Computed values

GaTa2B (space group R3m, rhombohedral)
functional: HSE06
remark: without LO-TO splitting
top zone-centre optical mode: 720 cm-1

SnHgLi2Te4 (space group I-42m, tetragonal)
functional: r2SCAN
remark: without LO-TO splitting
top zone-centre optical mode: 328 cm-1

NbAs2 (space group C2/m, monoclinic), (100)-plane biaxial strain: +3%
functional: r2SCAN
remark: without LO-TO splitting
top zone-centre optical mode: 275 cm-1
observed: unstrained NbAs2 (monoclinic, C2/m): highest zone-centre phonon 300 cm⁻¹ (single crystal, 10 K, polarized Raman scattering)

Zn3Cd4Te7 (space group R3m, rhombohedral)
functional: r2SCAN
remark: without LO-TO splitting
top zone-centre optical mode: 191 cm-1

BaLi2Na2P2 (space group R-3m, rhombohedral)
functional: SG4
remark: without LO-TO splitting
top zone-centre optical mode: 360 cm-1

SrAg2Ga (space group R-3m), -1.6% uniaxial strain along [1-100]
functional: r2SCAN
remark: without LO-TO splitting
top zone-centre optical mode: 177 cm-1

HfSSe (space group P3m1, trigonal)
functional: r²SCAN+D3(BJ)
remark: without LO-TO splitting
top zone-centre optical mode: 324 cm-1

LaBa2SbO6 (space group C2/m, monoclinic), in the unit cell of Ba2LaBiO6
functional: PBEsol
remark: without LO-TO splitting
top zone-centre optical mode: 651 cm-1